We ran RPBE on CdZnTe₂ (space group R3̄m) and found that its electronic density of states near the Fermi level (within about 0.2 eV) is 0.459 states/eV per atom and its avg. Fermi velocity vF is 5.223 10⁵ m/s.
When NbMoB4 (space group Pmmm) is calculated with MACE-MPA-0 (machine-learned potential), the mean atomic volume is 9 A^3/atom.
When CoAg (space group P6̄m2) is calculated with GGA-PBEsol, the mean atomic volume is 14 A^3/atom.
When Ti₃CN₂ (space group P3̄m1) is calculated with PW91, the electronic density of states near the Fermi level (within about 0.4 eV) is 0.343 states/eV per atom.
When a 2D sheet of Nb₃WS₄Se₄ (uniaxial strain εyy = +1%, y in-plane and ⊥ shortest lattice vector) is calculated with LDA, the avg. NN distance rNN is 2.454 Å, the z_max − z_min of the atomic positions is 3.324 Å, the shortest bond length from S to its first coordination sphere is 2.398 Å, the distance from sulfur to the furthest atom in its first coordination sphere is 2.450 Å and the in-plane lateral strain is -0.286 %.
When PtPdCo₂Si₄ (space group Pm) (-3% uniaxial deformation along [010]) is calculated with GGA-PBEsol, the Fermi-level density of states is 0.305 states/eV per atom.
When GaNi₂Cu (space group Fm3̄m) is calculated with LDA, the electronic density of states near the Fermi level (within about 0.2 eV) is 0.581 states/eV per atom and the avg. Fermi velocity vF is 4.921 10⁵ m/s.
When Mg₂SSe (space group P3m1) is calculated with GW (G₀W₀@LDA), the calculated minimum direct energy gap is 3.922 eV.
When GaAlP₂ (space group P4̄m2) (+1.6% uniaxial deformation along [100]) is calculated with GGA-PBE, the mean atomic volume is 21 A^3/atom.
When Li₂AuCl₃ (space group P3̄m1) is calculated with HSE, the calculated band gap is 2.9 eV.
When CoFe₂ (space group Fmmm) (-2% isotropic strain within the (001) plane) is calculated with GGA-PBE, the avg. Fermi velocity vF is 4.036 10⁵ m/s, the near-EF spin polarization is -36.43 %, the largest on-site spin moment is 2.548 Bohr magnetons, the elastic strain energy is 11.44 meV per atom and the mean in-plane stress (negative in compression) is -8.362 GPa.
We ran MACE-MPA-0 (machine-learned potential) on ZnP₄ (space group P4₁2₁2) (+1.2% uniaxial deformation along [100]) and found that its mean atomic volume is 18 A^3/atom.
When CoPdB (space group Fmmm) is calculated with PET-OMat-S (machine-learned potential), the mean atomic volume is 10 A^3/atom.
When Co2CuAl2 (space group I4/mmm) is calculated with revPBE, the electronic density of states near the Fermi level (within about 0.2 eV) is 0.717 states/eV per atom, the near-EF spin polarization is -53.06 % and the largest on-site spin moment is 1.260 Bohr magnetons.
When ScInN₂ (space group R3̄m) is calculated with r²SCAN, the calculated band gap is 2.3 eV.
When M'-YTaO4 (space group P2/c) is calculated with GGA-PBEsol, the calculated band gap is 4.0 eV. As measured, YTaO4 (P2/c) has an optical gap of 5.1 eV (at an unstated temperature, from absorption and luminescence, on a powder).
We ran GGA-PBE on rock-salt KCl (space group Fm-3m) (remark: without LO-TO splitting) and found that its highest Γ-point phonon frequency is 127 cm^-1. In experiments on KCl (Fm-3m), the highest zone-centre phonon is 145.4 cm⁻¹.
We ran PET-OMAD-S (machine-learned potential) on Nb3Al5 (space group Pmmm) and found that its mean atomic volume is 16 A^3/atom.
We ran r²SCAN on a 2D sheet of Ge₂S₂TeSe (strained -0.8% along both in-plane axes) and found that its electronic density of states near the Fermi level (within about 0.2 eV) is 0.283 states/eV per atom.
When Sc8InGaAl2N12 (space group P-1) (-3% biaxial strain in the (001) plane) is calculated with GGA-PBE, the distance from gallium to the furthest atom in its first coordination sphere is 2.169 Å and the out-of-plane strain ε⊥ for the (001) orientation is 1.291 %.
When ScBAs2 (space group Amm2) is calculated with SevenNet-0 (machine-learned potential), the mean atomic volume is 18 A^3/atom.
We ran GGA-PBEsol on CoNi₃GeSi₃ (space group Pm) and found that its mean atomic volume is 12 A^3/atom.
We ran PET-OMat-S (machine-learned potential) on Fe₂CoPt₅Ni₂ (space group P4mm) and found that its bulk modulus B is 152 GPa.
When Sr₂AlTaO₆ (space group P4/mmm) (-1% isotropic strain within the (001) plane) is calculated with PET-MAD-S 1.6 (machine-learned potential), the elastic strain energy is 2.922 meV per atom and the mean in-plane stress (negative in compression) is -3.980 GPa.